Formula; Symmetry; Case; Theory; Remark; Result; measured
In4GaP5; I-4; -; DFT (r2SCAN); -; computed smallest direct gap 1.230 eV; Ga0.2In0.8P (alloy, F-43m): band gap 1.54 eV (single crystal, 300 K, direct, absorption)
Pd2AuCu2; C2/m; -; DFT (PBEsol); -; elastic Debye temperature 266.5 K; -
RhNiCuSn; F-43m; on the lattice of RhNiCuGa; DFT (r2SCAN); doubtful: the cells may be in different spin or electronic states, so their differences needn't come from the stated change; magnetic moment 0.06 μB/atom; -
GaAl6P2As5; R3m; -; DFT (PBEsol); -; hole mass (harmonic mean over directions) 0.239 m_e; -
anatase-type TaNO; -; -1.5% biaxial strain in the (001) plane; PBEsol on HSE06 bands with spin–orbit coupling; -; "electron mobility at 300 K (mean over directions) 155.6 cm²/(V s); electron mobility at 300 K (in the strained plane, on average) 210.2 cm²/(V s); electron mobility at 300 K (normal to the strained plane) 46.43 cm²/(V s); hole mobility at 300 K (mean over directions) 85.43 cm²/(V s); hole mobility at 300 K (in the strained plane, on average) 101.9 cm²/(V s); hole mobility at 300 K (normal to the strained plane) 52.45 cm²/(V s)"; -
HfCuSn; P4/nmm; -; r²SCAN+SOC; -; formation energy -0.23 eV/atom; -
LaCuAl6; P4/mmm; -; PET-MAD-S 1.6 (machine-learned potential); -; "elastic constant C44 50.19 GPa; Poisson's ratio (Hill average) 0.253; longitudinal speed of sound in a polycrystal 6.028 km/s; transverse speed of sound in a polycrystal 3.466 km/s; elastic Debye temperature 429.0 K"; -
VSnTaS6; P3m1; -; r²SCAN+rVV10; -; volume 20.1 Å³/atom; -
cubic antiperovskite Mg3NSb; -; -0.8% biaxial strain in the (001) plane; SevenNet-0 (machine-learned potential); -; "energy relative to the unstrained cell 0.801 meV/atom; mean in-plane stress, positive in tension -0.961 GPa"; -
In7As2Sb5; R3m; -0.75% uniaxial strain along [11-20]; PET-MAD-S 1.6 (machine-learned potential); without LO-TO splitting; highest zone-center phonon 212 cm-1; -
ordered Mg0.5Hg0.5Se; I-42d; -2% uniaxial strain along [001]; DFT (PBEsol); -; volume 27.3 Å³/atom; -
Nb2WTiC4; Cm; -; DFT (PBEsol); doubtful; "electron-phonon coupling constant λ 2.059; electrons' mean free path at 300 K 0.800 nm"; -
ordered AlP0.6Sb0.4; I-4m2; -; DFT (PBEsol); doubtful; electron effective mass 0.26 m_e; -
SO3 (sulfur trioxide); P21/c; +1% biaxial strain in the (010) plane; HSE06+D3(BJ); without LO-TO splitting; highest zone-center phonon 1562 cm-1; -
Cs2NaInBr2Cl4; I4/mmm; -; hybrid DFT (HSE06); -; computed band gap 3.92 eV; -
Ge2Sn4Se5Te; P3m1; -; DFT-LDA; -; volume 25.0 Å³/atom; -
TiZr2S3Se3; P3m1; -; r²SCAN+rVV10; -; computed smallest direct gap 0.504 eV; -
Tl2ThSnS4; P2/m; -; MGGAC; doubtful; hole mass (harmonic mean over directions) 0.349 m_e; -
N2O (nitrous oxide); Pnma; at 1 GPa; DD-RSH-CAM; -; computed band gap 11.03 eV; -
MgCu2Sn; P4/mmm; -; MS1; -; volume 16.0 Å³/atom; -
LiAlSe2 (lithium aluminum selenide); P-3m1; on the lattice of LiAlS2; B1WC; -; computed band gap 2.60 eV; unstrained LiAlSe2 (Pna21): band gap 3.6 eV (powder, optical band gap)
monoclinic aluminum niobate; -; +3% uniaxial strain along [010], other dimensions held; DFT (r2SCAN); -; "energy relative to the unstrained cell 10.90 meV/atom; uniaxial stress, positive in tension 9.546 GPa"; -
SrScAgSe3; Cmcm; -; SevenNet-0 (machine-learned potential); -; formation energy -1.41 eV/atom; -
CsAgO2; Pmmm; -; N12; -; volume 19.7 Å³/atom; -